formula & symmetry & system & method & result & measured \\
\hline
TaNiSi & Pnma, No. 62 & - & r²SCAN & bulk modulus 238 GPa & - \\
Ta2H7SiAs3O18 & Pc & - & r²SCAN & density 4.12 g/cm³; energy above competing phases 14 meV/atom; cohesive energy 4.89 eV/atom & - \\
LiCaCd2 & Fm-3m & wavelength: 350, thickness: 10 & PBEsol, for the best-conducting or the mean polarisation & energy of the lowest plasmon for the best-conducting or the mean polarisation 8.20 eV & - \\
Li3Sc(BO3)2 & P1 & - & r²SCAN & static permittivity 13.7 & - \\
Sr(HF)$_2$(HF$_2$)F & Pcca, No. 54 & - & the Bethe-Salpeter equation (on r²SCAN's bands, from G0W0's gap) & theoretical photon energy of the first bright exciton (counted from G0W0's gap) 10.90 eV & - \\
K$_2$SiP$_2$ & Ibam, No. 72 & - & r²SCAN+rVV10 & volume 26.6 Å³/atom & - \\
Pb(SCN)Cl & P$\bar{1}$, No. 2 & - & r²SCAN & volume 22.8 Å³/atom & Pb(SCN)Cl (Pnma): volume = 20.74 Å³/atom (293 K, diffraction) \\
Zn$_2$GaAsTe$_2$ & Imm2, No. 44 & - & DD-RSH-CAM with spin-orbit coupling & theoretical band gap 1.57 eV & - \\
ordered K$_{0.5}$Na$_{0.5}$BH$_4$ & P$\bar{4}$m2, No. 115 & - & the Bethe-Salpeter equation (on r²SCAN's bands) & binding energy of the lowest singlet exciton by the Bethe-Salpeter equation 1.624 eV; height of the first bright exciton above the lowest singlet 0.000 meV; total oscillator strength of the first bright exciton 9.34 per nm³; best-polarised oscillator strength of the first bright exciton 14.0 per nm³ & - \\
ordered W$_{0.5}$Mo$_{0.5}$O$_3$ & P2$_1$/m, No. 11 & - & r²SCAN+D4 & density 5.71 g/cm³; energy above competing phases 81 meV/atom; states at Fermi level 0.11 per eV per atom & - \\
Na$_3$BH$_4$ & I$\bar{4}$m2, No. 119 & - & r²SCAN & volume 17.3 Å³/atom & - \\
cesium scandium iodide CsScI₄ & I4̄ & - & r²SCAN+rVV10 & net moment 0.00 μB/atom & - \\
alpha-K$_2$Te$_2$ & - & - & r²SCAN, of the electrons alone, at long wavelengths & birefringence 0.824; refractive index 2.088 & - \\
SrPd$_2$P$_4$ & I4/mmm, No. 139 & - & r²SCAN & density 5.16 g/cm³; energy above competing phases 53 meV/atom; states at Fermi level 0.12 per eV per atom & - \\
KPt$_2$S$_3$ & R$\bar{3}$m, No. 166 & - & r²SCAN & density 6.27 g/cm³; energy above competing phases -49 meV/atom; cohesive energy 4.32 eV/atom & KPt2S3 (phase not stated): density = 6.44 g/cm³ (288 K) \\
K2ZnGeSe4 & I-4 & - & r²SCAN+rVV10 & density 3.95 g/cm³; energy above competing phases 15 meV/atom; cohesive energy 3.25 eV/atom & - \\
antifluorite Li2Se & Fm-3m & - & vdW-DF3-opt2 & energy of formation -1.30 eV/atom & formation enthalpy = -401.8 kJ/mol \\
double perovskite Ba$_2$YSbO$_6$ & - & - & r²SCAN & hole mass in the heaviest direction 2.19 mₑ; holes' distance to the next band at their edge 0.00 eV; electrons' least distance to the next band, among the states near their edge 0.48 eV; holes' least distance to the next band, among the states near their edge 0.00 eV & - \\
MgNH & P4/nmm & temperature: 300, carriers: electrons, doping: 19 & r²SCAN & mobility of electrons at 300 K by AMSET along the second-best axis 428 cm²/(V s); share of polar phonons in the pure crystal's scattering of electrons at 300 K 87 %; rate at which polar phonons scatter electrons in the pure crystal at 300 K 12.7 per ps; mobility with 10¹⁹ electrons per cm³ at 300 K by AMSET 110 cm²/(V s); conductivity with 10¹⁹ electrons per cm³ at 300 K by AMSET 176 S/cm; peak figure of merit with electrons at 300 K for an assumed lattice 0.11 & - \\
CaZnOSe & P63mc & - & r²SCAN with independent particles and HSE06's gap, at 589 nm & birefringence at 589 nm, if that lies below the direct gap 0.148; refractive index at 589 nm, if that lies below the direct gap 2.28 & - \\
Pd$_2$Sb & P6$_3$/mmc, No. 194 & - & r²SCAN & net moment 0.00 μB/atom & - \\
NaIBr$_2$ & R$\bar{3}$m, No. 166 & - & r²SCANh & theoretical band gap 2.10 eV & - \\
TiAs$_2$S$_2$ & R$\bar{3}$m, No. 166 & - & isotropic Eliashberg theory in PBEsol & superconducting temperature by isotropic Eliashberg theory 0.0 K & - \\
CaGeI4 & Pmma & - & optB86b-vdW & density 4.52 g/cm³; energy above competing phases 47 meV/atom & - \\
GeC & R-3m & - & r²SCAN & net moment 0.00 μB/atom & - \\
Cs$_3$Ta(O$_2$)$_4$ & I$\bar{4}$2m, No. 121 & - & HSE06, on the structure from r²SCAN, of the electrons alone, at long wavelengths & birefringence in HSE06 0.018; refractive index in HSE06 1.631 & - \\
Ba$_2$Zn & I4/mmm, No. 139 & - & anisotropic Eliashberg theory in PBEsol & superconducting temperature by anisotropic Eliashberg theory 1.1 K & - \\
ZrSnO$_4$ & Pmn2$_1$, No. 31 & - & an optimally tuned hybrid (PBE-based) & tuned share of exact exchange at short range 24.8 %; spread of the Wannier function that it's tuned on 1.00 Å² & - \\
CsGe2Br5 & P21/m & - & HSE06+D3 & theoretical least direct gap 2.73 eV; density 4.26 g/cm³; energy above competing phases 13 meV/atom & - \\
KTlGe & P4$_2$/mmc, No. 131 & - & r²SCAN+rVV10 & width of the hyperbolic range of photon energy 2.62 eV; chroma C* 2; lightness L* 87; redness a* 0.00; yellowness b* -2; least plasma energy over polarisations 0.14 eV & - \\
Ni2Hf2SeS3 & P3m1 & temperature: 600, doping: 21 & r²SCAN & two-signed Seebeck coefficient at 600 K 0 μV/K & - \\
PON & Ima2, No. 46 & - & HSE & theoretical least direct gap 7.44 eV; density 2.53 g/cm³ & - \\